When the samarium silver germanide SmAg2Ge2 in I4/mmm (biaxial ε∥ = +2%, (001) plane) is calculated with DFT-PBEsol, the net spin moment is 1.15 μB per atom. When the lanthanum gadolinium tin oxide LaGd2SnO in P4/mmm is calculated with DFT-r2SCAN (remark: not the ground state), the net spin moment is 3.18 μB per atom. We ran PBEsol+SOC on CoPtBr6 in C2/m (spins ferromagnetic) and found that its net spin moment is 0.37 μB per atom. When FeCo3Pd in P21/m is calculated with r2SCAN+rVV10, the net spin moment is 1.77 μB per atom. When the Fe-Co-Mn compound Fe2CoMn3 in P2/m (biaxial ε∥ = -0.5%, (010) plane) is calculated with DFT-PBEsol, the net spin moment is 0.00 μB per atom. We ran LDA+SOC on the uranium copper arsenide UCuAs2 in P4/nmm and found that its net spin moment is 0.37 μB per atom. As measured, it has a saturation moment per atom of 0.3175 μB (single crystal, magnetisation). We ran DFT-PBEsol on the chromium vanadium fluoride CrVF6 in R-3 and found that its net spin moment is 0.62 μB per atom. When VPSe in Immm (biaxial ε∥ = +2.25%, (001) plane) is calculated with DFT-PBEsol, the net spin moment is 0.12 μB per atom.